Simulation summary

Formula  Space group  Case  Theory  Remark  Result  experimental value
LaRuGe3 (100)  I4mm  4.4 Å film  optB88-vdW  -  DOS near E_F (about ±0.2 eV) 0.555 states/eV per atom  -
ScVCr2O6  R3  magnesium dopant on a chromium site (site 1 of 2), 1 in 8  r²SCAN  doubtful  ΔE_sub -0.97 eV  -
LaIr2GeP  P4/nmm  neutral iridium vacancy (5-fold site), 30-atom cell, from the pure elements  HSE06  doubtful: it includes the strain energy of another functional's geometry  energy of formation 1.53 eV  -
α-CuInSe2  -  -  HISS  -  calculated widest DOS gap near the Fermi level E_F 1.183 eV; calculated gap between the highest occupied and lowest unoccupied levels 1.183 eV  band gap 1.01 eV (chalcopyrite, quoted experimental gap-composition relation)
Mn2CoNi3Au2N  Fmm2  -  PBEsol+DMFT  -  calculated electronic band gap 0.00 eV  -
Pt2Se3Te  P21/m  freestanding sheet, 1 layer  r²SCAN  -  E_vac − E_VBM 5.45 eV  -
Co6Al5Ge (010)  Cmmm  12.0 Å film  PBEsol  -  magnetic moment per atom 0.00 Bohr magnetons per atom  -
body-centered cubic Na (111)  -  4.8 Å film  PET-MAD-S 1.6 (machine-learned potential)  -  surface formation energy 0.29 J/m2  Na (bcc, Im-3m): mean surface energy 0.273 J/m² (polycrystal, ultrasonic measurement)
AuAgBiSe3  P21/m  (010) surface, 6.1 Å film  PBEsol  -  average nearest-neighbour interatomic distance 2.551 Å; slab thickness between the outermost nuclei 4.907 Å; minimum nearest-neighbour distance 2.456 Å  -
BaPtPdAl2  Cmme  Sr substituting for Ba, 1 in 6  PBEsol  -  cell parameter a 6.261 Å; unit-cell parameter b 6.333 Å; lattice constant c 10.26 Å; ⟨d⟩ from the doped site to its 18 NNs 3.426 Å; volume change per atom -0.869 %  -
SrCa3Sn4O12  Pm  neutral oxygen vacancy (site 3 of 8), 40-atom cell  HSE06  -  calculated widest DOS gap near the Fermi level E_F 1.997 eV; calculated gap between the highest occupied and lowest unoccupied levels 1.997 eV  -
Ti6Rh7Al16  Fm-3m  neutral Al vacancy (9-fold site), 29-atom cell, from the pure elements  optB88-vdW  doubtful: it includes the strain energy of another functional's geometry  energy of formation 2.47 eV  -
CuCNS  P63mc  Re substituting for Cu, 1 in 8  PBEsol  -  ΔE_sub 3.86 eV  -
La2HfO5  Cmcm  neutral hydrogen interstitial, 48-atom cell, from the pure elements  SevenNet-l3i5 (machine-learned potential)  -  energy of formation 0.22 eV  -
Ag6SiSO8  I41/amd  copper dopant on a silver site (5-fold site), 1 in 12  HSE06  -  calculated gap between the highest occupied and lowest unoccupied levels 1.089 eV  -
InGa3N2Sb2  R3m  -  r²SCAN  -  enthalpy of formation 0.13 eV atom⁻¹  -
CaTi2O4  Cmcm  antimony dopant on a calcium site, 1 in 6  PBEsol  -  ΔE_sub 6.66 eV  -
Ag3Sn (0001)  P63/mmc  9.5 Å film  v2-sregTM  -  DOS near E_F (about ±0.2 eV) 0.266 states/eV per atom  -
Sn2GeSi9  P3m1  neutral tin vacancy (next to 3 Ge and 1 Si), 48-atom cell  LAK  -  DOS near E_F (about ±0.4 eV) 0.155 states/eV per atom  -
Pt5PdCu6  P2/m  -  r²SCAN  -  enthalpy of formation -0.15 eV atom⁻¹  -
Ta5WTiC7  R3m  -  r²SCAN  -  cell parameter a 3.135 Å; lattice constant c 53.64 Å  -
Ag7Cu3  R-3m  neutral Cu vacancy (12-fold site), 40-atom cell  r2SCAN+D3(BJ)-ATM  -  DOS near E_F (about ±0.4 eV) 0.270 states/eV per atom  -
CuAlTiS4  Imma  neutral titanium on the aluminum site, 28-atom cell  r²SCAN  -  DOS near E_F (about ±0.4 eV) 0.315 states/eV per atom  -
La3Au4Sn2 (010)  C2/m  4.7 Å film  r²SCAN  -  average nearest-neighbour interatomic distance 2.964 Å; slab thickness between the outermost nuclei 3.136 Å; minimum nearest-neighbour distance 2.823 Å  -
PuPt2Si2  P4/nmm  Ga substituting for Si (4-fold site), 25% Ga  r²SCAN  not the ground state  DOS near E_F (about ±0.4 eV) 0.905 states/eV per atom; spin polarization P close to the Fermi level 45.79 %; total magnetic moment per cell 10.44 Bohr magnetons; largest single-site spin moment (m_max) 5.034 Bohr magnetons  -
Ta2Co2AlSb  I-42d  (110) surface, 8.2 Å film  HSE06  doubtful: it includes the strain energy of another functional's geometry  surface formation energy 2.58 J/m2  -
Ca2LaAlN  P4/mmm  neutral lanthanum on the aluminum site, 30-atom cell, from the pure elements  r2SCAN+rVV10  -  energy of formation 2.38 eV  -
Mn2Pd3Au6 (100)  C2/m  8.6 Å film  optB86b-vdW  -  electron work function 5.00 eV  -
Ga2V2O7  C2/m  -  HISS  -  calculated electronic band gap 1.31 eV  -
Pt2PdTe6 (11-20)  P-31m  10.5 Å film  TM  doubtful: it includes the strain energy of another functional's geometry  surface formation energy 0.75 J/m2  -
Be2Ag4SiGeTe8  Amm2  -  r²SCAN  -  DOS near E_F (about ±0.4 eV) 0.187 states/eV per atom  -
YNi4Zn8  C2/m  palladium dopant on a nickel site, 1 in 8  HSEsol  -  DOS near E_F (about ±0.4 eV) 0.377 states/eV per atom  -